Computed values

Crystal & Symmetry & Case & Method & Result & experiment \\
\hline
Mo2SeTe3 & - & isolated sheet, +3% equibiaxial in-plane strain & rSCAN & average DOS within approximately ±0.2 eV of the Fermi level 0.274 states/eV per atom & - \\
rock-salt InN & Fm-3m & - & WC & V/N 12.8 Å³/atom & InN (P63mc): volume 15.39 Å³/atom (diffraction) \\
InB2Sb3 & No. 156 & - & PBEsol & V/N 22.2 Å³/atom & - \\
Mn3Co3Sn2 & No. 115 & - & rSCAN & net magnetic moment μ 1.87 Bohr magnetons per atom & - \\
ScTaO4 & Pc & +2% biaxial strain in the (010) plane, other dimensions held & r2SCAN & avg. NN distance rNN 1.988 Å; shortest Sc–neighbor distance in the first coordination shell 2.100 Å; d_max from Sc to its first coordination shell 2.317 Å & - \\
ThCr2Si2 & No. 139 & biaxially strained by +3% in the (001) plane & PBEsol & unit-cell edge length a 4.148 Å; unit cell dimension c 10.08 Å; theoretical density 7.513 g/cc; avg. NN distance rNN 2.591 Å; shortest Th–neighbor distance in the first coordination shell 3.177 Å; d_max from Th to its first coordination shell 3.263 Å & unstrained ThCr2Si2 (ThCr2Si2 type, I4/mmm): a = 4.043, c = 10.577 Å (X-ray diffraction), density 7.53 g/cm³ (X-ray density, X-ray diffraction) \\
SnPt2S6 & P-31m & +2% biaxial strain in the (0001) plane & LDA & computed Eg 0.49 eV & - \\
InScN2 & No. 8 & - & PBEsol & theoretical density 5.292 g/cc; avg. NN distance rNN 2.105 Å; unit-cell edge length a 12.46 Å; unit cell dimension b 3.538 Å; unit cell dimension c 8.221 Å; β angle of the conventional unit cell 102.8 ° & - \\